Within HSE06+D3, YInBr6 in C2 is found to have an average distance d_avg from In to the 6 nearest atoms of 2.694 Å and an average distance d_avg from Y to the 6 nearest atoms of 2.797 Å.
Within r2SCAN+SOC, TaCuAl in P4/nmm is found to have a ΔHf of -0.06 eV per atom.
Within HSE06, Cd2AlNO2 in Cmc21 is found to have a computed bandgap energy of 1.97 eV.
Within LDA, ZnSe (+1.5% uniaxial strain along [001]) is found to have a volume per atom of 21.8 Å3/atom. Experiment gives unstrained ZnSe (F-43m) a volume of 22.55 Å³/atom (diffraction).